Computed values

Formula  Symmetry  System  Theory  Remark  Result  experiment
hexagonal close-packed Lu  -  (11-20) face, film 5.2 angstroms in thickness  GGA-PBEsol  -  work function 3.02 eV  Lu (P63/mmc): work function = 3.3 eV (experimental value quoted from Michaelson's 1977 compilation)
Se1 Te3 W2  P3m1, #156  neutral vacancy on the W sublattice (VW) (next to 3 Se and 3 Te), 24-atom supercell  PBE0  -  net spin moment of the cell 0.000 μB; largest spin moment on one atom 0.000 μB  -
Ge2 S1 Se1  P21/m, #11  free-standing 2D crystal, 3 layers thick  HSE06@PBE  -  computed band gap 1.56 eV  bulk Ge2 S1 Se1 (alloy, Pnma): band gap = 1.28 eV (optical absorption)
GaAlSb2  R3m  (11-20) surface, 6.6 Å film  GGA-PBEsol  -  ionization energy 4.81 eV  -
Ga1 In1 Se1 Te1  R3m, #160  free-standing 2D crystal, 4 layers thick  PBE+D3(BJ)  doubtful  ionization energy 5.23 eV  -
Ge1 Li2 Pb1 S4  I-42m, #121  (100) face, film 16.2 angstroms in thickness  r²SCAN  -  surface energy 0.46 J/m2  -
I2 Pb1  Cmce, #64  free-standing 2D crystal, 4 layers thick  rev-vdW-DF2  -  ionization energy 6.30 eV  -
Ge1 Pt8 Si3  C2/m, #12  Ga incorporated on the Si sublattice (GaSi) (site 1 of 2), 16.7% Ga doping  rSCAN  -  density of states within about 0.4 eV of the Fermi level 0.277 states/eV per atom  -
dhcp Al  -  neutral vacancy (VAl) (site 1 of 2), 36-atom supercell  r²SCAN  -  mean outward shift of the defect site's first shell of neighbours -0.031 Å; largest shift of a host atom 0.035 Å  -
Co  -  (110) thin film, around 9 angstroms thick, outermost cobalt swapped out for copper  GGA-PBEsol  -  density of states within about 0.2 eV of the Fermi level 1.073 states/eV per atom; spin polarisation near the Fermi level -68.99 %; largest spin moment on one atom 1.617 μB  -
SiGe  P21  neutral Si vacancy (site 1 of 8), 32-atom cell, Ge-rich  DFT-LDA  doubtful: it includes the strain energy of another functional's geometry  formation energy 3.52 eV  -
LaYO3  P2/m  neutral Y interstitial, 30-atom cell, from the pure elements  GGA-PBE  doubtful: it includes the strain energy of another functional's geometry  formation energy 5.66 eV  -